Calculated properties

| Compound | Space group | Functional | Result | experiment |
|---|---|---|---|---|
| Zn3Na6Si3Se8S4 | I-42m, tetragonal | hybrid DFT (HSE06) | computed least direct gap 3.28 eV | - |
| SrNa2TeI2 | I4/mmm, tetragonal | hybrid DFT (HSE06) | computed least direct gap 3.21 eV | - |
| skutterudite Ir2Sn3Te3 | - | hybrid DFT (HSE06) | computed least direct gap 1.14 eV; computed band gap with spin-orbit coupling 1.13 eV | - |
| AlMg2CaSrLiN4 | P2/m, monoclinic | hybrid DFT (HSE06) | computed least direct gap 3.42 eV | - |
| ZnMnO2 | I-42d | hybrid DFT (HSE06) | computed least direct gap 2.13 eV; density 5.04 g/cm³; energy above competing phases 16 meV/atom | - |
| Nb4O9 | P4/m, tetragonal | hybrid DFT (HSE06) | computed least direct gap 1.11 eV | - |
| W2HfCs2TeO12 | C2/m, monoclinic | hybrid DFT (HSE06) | computed least direct gap 4.11 eV; density 6.73 g/cm³; energy above competing phases 10 meV/atom | - |
| Mg2Rb2SbAs | P4mm, tetragonal | hybrid DFT (HSE06) | computed least direct gap 1.67 eV; computed band gap with spin-orbit coupling 1.43 eV | - |
| Al6ScBC6 | R-3m, rhombohedral | hybrid DFT (HSE06) | computed least direct gap 2.35 eV | - |
| Li7O2Cl3 | I4/mmm, tetragonal | hybrid DFT (HSE06) | computed least direct gap 6.88 eV | - |
| Ag2HgSiSeS3 | Cm | hybrid DFT (HSE06) | computed least direct gap 1.54 eV; computed band gap with spin-orbit coupling 1.34 eV; density 5.50 g/cm³; energy above competing phases 26 meV/atom | - |
| V2NiO6 | C2/m, monoclinic | r2SCAN+U | computed least direct gap 2.83 eV | - |
| PdThS3 | Pnma | hybrid DFT (HSE06) | computed least direct gap 1.67 eV | - |
| W6Zn5Cs4O25 | R3, rhombohedral | hybrid DFT (HSE06) | computed least direct gap 5.17 eV; computed band gap with spin-orbit coupling 5.16 eV | - |
| TiSi6B4H16F24 | C2, monoclinic | hybrid DFT (HSE06) | computed least direct gap 4.89 eV | - |
| V2Ca4O9 | P2_1/m, monoclinic | r2SCAN+U | computed least direct gap 2.79 eV | - |
| BN2S2OF7 | P2_1/m, monoclinic | hybrid DFT (HSE06) | computed least direct gap 7.54 eV | - |
| Al3YC3 | R3m, rhombohedral | r2SCANh | computed least direct gap 1.69 eV; computed band gap with spin-orbit coupling 0.85 eV; density 3.91 g/cm³; energy above competing phases 11 meV/atom | - |
| Rb4TiO4 | P-1 | r2SCANh | computed least direct gap 4.29 eV; density 3.93 g/cm³; energy above competing phases -47 meV/atom | - |
| BAs | P6_3mc, hexagonal | hybrid DFT (HSE06) | computed least direct gap 3.34 eV; computed band gap with spin-orbit coupling 1.82 eV | BAs (zinc blende, F-43m): smallest direct gap 4.12 eV (300 K, spectroscopic ellipsometry); BAs (zincblende, F-43m): band gap 1.83 eV (single crystal, UV-Vis transmission) |
| Ba2TlF7 | R-3, rhombohedral | SCAN | computed least direct gap 3.38 eV | - |
| Ba2LaBO5 | I4/mcm | hybrid DFT (HSE06) | computed least direct gap 4.49 eV; density 6.58 g/cm³; energy above competing phases 221 meV/atom | - |
| W3La2O12 | C2/c, monoclinic | hybrid DFT (HSE06) | computed least direct gap 5.43 eV; computed band gap with spin-orbit coupling 5.33 eV | - |
| SnCd2Li4GeO8 | Pm, monoclinic | HSEsol | computed least direct gap 3.72 eV; density 4.99 g/cm³; energy above competing phases 47 meV/atom | - |